When NaVCoP2 (I-4m2) is calculated with MACE-MPA-0 (machine-learned potential), the cell volume per atom is 15.0 A^3/atom.

We ran MACE-MPA-0 (machine-learned potential) on AlNi (C2/m) (-3% biaxial strain in the (001) plane) and found that its cell volume per atom is 12.6 A^3/atom. In the lab, unstrained AlNi (Pm-3m) shows a volume of 11.96 Å³/atom (diffraction).

When Be2Ge2PSbAs2 (C2) is calculated with GGA-PBEsol (remark: doubtful: it relaxed to a cell whose proportions differ from the given one's by over 8%), the cell volume per atom is 20.2 A^3/atom.

We ran vdW-DF-cx on AgBiTe2 (silver bismuth ditelluride) (R-3m) (started as R-3m) and found that its cell volume per atom is 28.7 A^3/atom. In the lab, AgBiTe2 (P-3m1) shows a volume of 29.89 Å³/atom (diffraction).